DFT results

Crystal & Symmetry & Method & Volume per atom [Å³ per atom] & experiment \\
\hline
AuLaO2 & R-3m, #166 & r²SCANh & 19.3 & - \\
SrLaBi3Nb2O11Te & P21 & r²SCANh & 15.4 & - \\
ZnGa2ON2 & P3m1 & r²SCAN & 11.5 & - \\
O8Ra2Si2Zr & P-3, #147 & r²SCAN & 17.6 & - \\
BrCuSeZn & R3m, #160 & rev-vdW-DF2 & 23.2 & - \\
2H delafossite CrCuO2 & - & r²SCAN+U & 10.9 & volume = 10.92 Å³/atom (diffraction) \\
Co2FeNi3Pt3 & Imm2, #44 & r²SCAN & 12.6 & - \\
Ga3O8RhZn2 & R-3m, #166 & r²SCAN & 10.5 & - \\
AgHgZnInSeS3 & P2221 & r²SCAN & 24.3 & - \\
FeKS2 & C2/c, #15 & r²SCAN & 25.0 & volume = 24.80 Å³/atom (diffraction) \\
B2MgN2TiV & R3m, #160 & r²SCAN & 8.9 & - \\
HgPtZn & Pmmm, #47 & r²SCAN+rVV10 & 19.4 & - \\
Cu2S3SeSiZn & Cm, #8 & HSE & 19.0 & - \\
Cu2LiS4V & P222, #16 & r²SCAN & 20.7 & - \\
Nb2S & P4/nmm, #129 & rev-vdW-DF2 & 17.0 & - \\
Ga2IrNb3O12 & P2_1/c, #14 & r²SCAN & 11.1 & - \\